Computed values

Crystal	Symmetry	Case	Theory	Remark	top zone-centre optical mode [cm^-1]	experiment
LaZnSi2	P21/m	-	SevenNet-0 (machine-learned potential)	without LO-TO splitting	332	-
Pt2CuAgGa4	No. 6	-	MACE-MPA-0 (machine-learned potential)	without LO-TO splitting	205	-
Au12In3Sn	No. 123	-	DFT-PBEsol	without LO-TO splitting	138	-
TiCoPtAl	No. 216	-	PET-OMat-S (machine-learned potential)	without LO-TO splitting	287	-
Sn5Pb4Si	Cm	-	SevenNet-0 (machine-learned potential)	without LO-TO splitting	300	-
Hf2AuNiCu2In2	No. 115	-	SevenNet-l3i5 (machine-learned potential)	without LO-TO splitting	182	-
Ni2Cu4Al9	No. 164	-	EAM (force field)	without LO-TO splitting	308	-
BaSrInVO6	No. 216	-	PET-OMat-S (machine-learned potential)	without LO-TO splitting	757	-
Pb4GeSe3Te2	No. 166	-	PET-OMat-S (machine-learned potential)	without LO-TO splitting	154	-
Sr2TiNbO6	No. 87	-	MACE-MPA-0 (machine-learned potential)	without LO-TO splitting	704	-
carbon dioxide (CO2)	No. 136	at 4 GPa	CHGNet 0.3.0+D3(BJ) (machine-learned potential)	doubtful: it relaxed to a cell whose proportions differ from the given one's by over 8%; without LO-TO splitting	2363	CO2 (alpha-CO2 (cubic), Pa-3): highest zone-centre phonon 2344 cm⁻¹ (film, 65 K, infrared transmission spectroscopy)
PbMg2ZnTe4	No. 25	-	DFT-PBEsol	without LO-TO splitting	253	-